Calculated properties

[r2SCAN meta-GGA] orthorhombic NaBeBN2 [Fmmm, no. 69]: theoretical E_gap = 3.69 eV
[r2SCAN meta-GGA] LiLaS2 [Fd-3m]: theoretical E_gap = 2.63 eV
[DFT (PBEsol)] hexagonal Cu3In2Al [P6/mmm, no. 191]: theoretical E_gap = 0.00 eV
[HSE06 hybrid DFT] orthorhombic K2TaO2(PO4) [Pnma, no. 62]: theoretical E_gap = 5.02 eV
[G0W0 with spin-orbit coupling] monoclinic Y2(CO3)2(SO4) [C2/c, no. 15]: theoretical E_gap = 8.43 eV
[DD-r2SCANH with spin-orbit coupling] BaLa2ZnO5 [I4/mcm]: theoretical E_gap = 5.46 eV; vs measured: optical gap = 4.7 eV (roughly, from a Tauc plot for an indirect gap, at an unstated temperature, by diffuse reflectance, on a powder)
[HSE06 hybrid DFT] tetragonal ZnBeSe2 [I-42d, no. 122]: theoretical E_gap = 3.61 eV
[HSE06 hybrid DFT] tetragonal Lu2O2(SO4) (lutetium oxysulphate) [I-42m, no. 121]: theoretical E_gap = 7.01 eV
[DFT (PBEsol)] monoclinic CaP5 [P21/m, no. 11]: theoretical E_gap = 0.00 eV
[HSE06+D3] trigonal LiYSnBr6 [P312, no. 149]: theoretical E_gap = 3.80 eV
[r2SCAN meta-GGA] ThCr2Si2-type SrCo2Si2 [I4/mmm]: theoretical E_gap = 0.00 eV
[HSE06 hybrid DFT] cubic K3CuO [Pm-3m, no. 221]: theoretical E_gap = 1.50 eV
[optB86b-vdW] Cu2O [Pn-3m]: theoretical E_gap = 0.57 eV; vs measured: band gap = 2.0 eV (0 K)
[r2SCAN+rVV10] cubic BaZn2 [Fd-3m, no. 227]: theoretical E_gap = 0.00 eV
[HSE06 hybrid DFT] monoclinic Li2ZrS3 [C2/c, no. 15]: theoretical E_gap = 1.99 eV
[GW (G0W0@r2SCAN)] tetragonal NaZn(OH)3 (sodium zinc trihydroxide) [P42bc, no. 106]: theoretical E_gap = 6.70 eV
[G0W0 with spin-orbit coupling] monoclinic Ca2ScNbO6 [P21/c, no. 14]: theoretical E_gap = 5.42 eV
[HSE06 hybrid DFT] rhombohedral Cu2HfBr6 [R-3, no. 148]: theoretical E_gap = 3.02 eV
[r2SCAN+rVV10] Zn3PF3 [I4mm]: theoretical E_gap = 2.95 eV
[r2SCAN+rVV10] orthorhombic KGeBrF2 [Pnma, no. 62]: theoretical E_gap = 4.23 eV
[HSE06 hybrid DFT] cubic Hg3Se2Cl2 [I213, no. 199]: theoretical E_gap = 2.89 eV; vs measured: band gap = 3.2 eV
[r2SCAN meta-GGA] orthorhombic NaYSi2 [Amm2, no. 38]: theoretical E_gap = 0.00 eV
[DFT (PBEsol)] LaCd2 [P6/mmm]: theoretical E_gap = 0.00 eV
[DD-r2SCANH with spin-orbit coupling] orthorhombic potassium tetrathioantimonate: theoretical E_gap = 4.47 eV
[HSE06 hybrid DFT] alpha-sodium vanadium trioxide [C2/c, no. 15]: theoretical E_gap = 4.87 eV; vs measured: band gap = 3.1 eV (powder, 295 K, diffuse reflectance)
[r2SCAN+rVV10] orthorhombic ordered Cs0.75Rb0.25O [Pmm2, no. 25]: theoretical E_gap = 2.06 eV
[DFT (PBEsol)] monoclinic SrV2O6 (strontium metavanadate) [C2/m, no. 12]: theoretical E_gap = 2.89 eV
[HSE06 hybrid DFT] tetragonal CsBr2F [P4/mmm, no. 123]: theoretical E_gap = 2.97 eV
[r2SCAN meta-GGA] rhombohedral Li2GeWO6 [R3, no. 146]: theoretical E_gap = 3.32 eV
[DD-r2SCANH with spin-orbit coupling] tetragonal Li2HgCl4 [I-42m, no. 121]: theoretical E_gap = 5.87 eV
[HSE06 hybrid DFT] LiFeO2 [Fd-3m]: theoretical E_gap = 2.32 eV
[r2SCAN+rVV10] tetragonal K2CrCl6 [I4/mmm, no. 139]: theoretical E_gap = 0.00 eV